Calculated properties

compound & symmetry & theory & result & lab value \\
\hline
filled skutterudite EuRu4Sb12 & - & r²SCAN+U & Curie temp. 14 K; mean-field ordering temperature 16 K; Weiss temperature 16 K; magnon band width 1.7 meV & Curie temperature = 3.3 K (for Eu, roughly, of the Eu moments), Curie-Weiss temperature = 3 K (filled skutterudite) \\
La5Si2Bi2 & Cmce & r2SCAN & Curie temp. 142 K; mean-field ordering temperature 233 K; Weiss temperature 233 K; magnon band width 101 meV; Dsw 194 meV Å²; exchange stiffness constant 0.63 pJ/m & - \\
Sc4CSb2 & I4/mmm & r2SCAN & Curie temp. 127 K & - \\
Sc6Fe2Cu & Immm & r2SCAN & Curie temp. 479 K; mean-field ordering temperature 905 K; Weiss temperature 905 K; magnon band width 381 meV & - \\
Co3FeS4 & P-43m & r2SCAN & Curie temp. 284 K; mean-field ordering temperature 816 K; magnon band width 246 meV; Dsw 129 meV Å²; exchange stiffness constant 1.1 pJ/m & - \\
BiInRuO6 & P-31c & r2SCAN & Curie temp. 85 K; mean-field ordering temperature 106 K; Weiss temperature 106 K & - \\
VCo6Ga & P4/mmm & r2SCAN & Curie temp. 794 K; mean-field ordering temperature 1100 K; Weiss temperature -378 K; magnon band width 669 meV; Dsw 638 meV Å²; exchange stiffness constant 19 pJ/m & - \\
orthorhombic FeGaO3 & Pna21 & r2SCAN & Curie temp. 326 K & Curie temperature = 260 K \\
HfTi2Te4 & C2/m & r2SCAN & Curie temp. 119 K & - \\
Sc4BiSb2 & I-42d & r2SCAN & Curie temp. 478 K & - \\
K3Mn4F12 & Im-3m & r2SCAN & Curie temp. 156 K; mean-field ordering temperature 238 K; Weiss temperature 238 K; magnon band width 56 meV; Dsw 47 meV Å²; exchange stiffness constant 1.3 pJ/m & - \\
InV2O5 & Cmcm & r2SCAN & Curie temp. 166 K; Dsw 115 meV Å²; exchange stiffness constant 1.4 pJ/m & - \\
Y2FeZn & P4/mmm & r2SCAN & Curie temp. 435 K; mean-field ordering temperature 677 K; Weiss temperature 677 K & - \\
CoFeRhO4 & P4122 & r2SCAN & Curie temp. 290 K; mean-field ordering temperature 409 K; Dsw 390 meV Å² & CoFeRhO4 (Fd-3m): Curie temperature = 355 K \\
EuCuSF & P4/nmm & r²SCAN+U & Curie temp. 3.5 K; mean-field ordering temperature 4.4 K; Weiss temperature 4.4 K; magnon band width 0.42 meV; Dsw 1.2 meV Å²; exchange stiffness constant 0.05 pJ/m & - \\
Ag5Mg3F12 & P-62m & r2SCAN & Curie temp. 28 K; mean-field ordering temperature 50 K; Weiss temperature 50 K; magnon band width 386 meV; Dsw 199 meV Å²; exchange stiffness constant 0.25 pJ/m & - \\
Ti2CrCu & P4/mmm & r2SCAN & Curie temp. 730 K; mean-field ordering temperature 1060 K; Weiss temperature 1060 K; magnon band width 439 meV & - \\
MgTi5In2 & Amm2 & r2SCAN & Curie temp. 272 K; mean-field ordering temperature 463 K; Weiss temperature 444 K; magnon band width 406 meV & - \\
Zn2CrO4 & Imma & r2SCAN & Curie temp. 155 K; mean-field ordering temperature 189 K; Weiss temperature 189 K; magnon band width 75 meV; Dsw 216 meV Å²; exchange stiffness constant 2.4 pJ/m & - \\
Cu2RhBr6 & C2/m & r2SCAN & Curie temp. 43 K; Dsw 198 meV Å²; exchange stiffness constant 0.37 pJ/m & - \\
Zr2Fe2Ga & P4/mbm & r2SCAN & Curie temp. 582 K & - \\
CsMg4Mn6O15 & Im-3m & r2SCAN & Curie temp. 353 K; mean-field ordering temperature 605 K; Weiss temperature 605 K; magnon band width 156 meV; Dsw 213 meV Å²; exchange stiffness constant 6.2 pJ/m & - \\
KCr2O4 & P2/m & r2SCAN & Curie temp. 223 K; mean-field ordering temperature 408 K; Weiss temperature 406 K; magnon band width 128 meV; Dsw 55 meV Å²; exchange stiffness constant 1.2 pJ/m & - \\
CaYZnIn & P4mm & r2SCAN & Curie temp. 51 K & - \\
Nb3CrGa2C2 & P3m1 & r2SCAN & Curie temp. 224 K; mean-field ordering temperature 589 K; Weiss temperature 589 K; Dsw 78 meV Å²; exchange stiffness constant 0.63 pJ/m & - \\
EuHPO4 & P21/c & r²SCAN+U & Curie temp. 3.4 K; mean-field ordering temperature 11 K; Weiss temperature 11 K; magnon band width 1.5 meV; Dsw 0.80 meV Å²; exchange stiffness constant 0.03 pJ/m & - \\
CsEu2I5 & P21/c & r²SCAN+U & Curie temp. 1.6 K; mean-field ordering temperature 2.8 K; Weiss temperature 2.8 K; magnon band width 0.37 meV; Dsw 0.55 meV Å²; exchange stiffness constant 0.01 pJ/m & - \\
MnTiV2O6 & P1 & r2SCAN & Curie temp. 206 K; mean-field ordering temperature 306 K; magnon band width 123 meV; Dsw 765 meV Å²; exchange stiffness constant 2.9 pJ/m & - \\
Hf3Fe2In3 & P-62m & r2SCAN & Curie temp. 449 K; mean-field ordering temperature 592 K; Weiss temperature 592 K & - \\
YScIn & P63/mmc & r2SCAN & Curie temp. 118 K; mean-field ordering temperature 194 K; Weiss temperature 194 K & - \\
Sr2ZnFeO6 & Fm-3m & r2SCAN & Curie temp. 104 K; mean-field ordering temperature 111 K; Weiss temperature 111 K; magnon band width 17 meV & - \\
CrCoRu2 & P4/mmm & r2SCAN & Curie temp. 1210 K; mean-field ordering temperature 1500 K; Weiss temperature -43 K; magnon band width 564 meV & - \\